chalcopyrite CuInS2 in I-42d, tetragonal was studied in rSCAN (remark: doubtful: the gap is so narrow that the bands may be inverted), where its m_e* equals 0.05 m₀. Measurements on it find an electron mass of 0.16 m_e.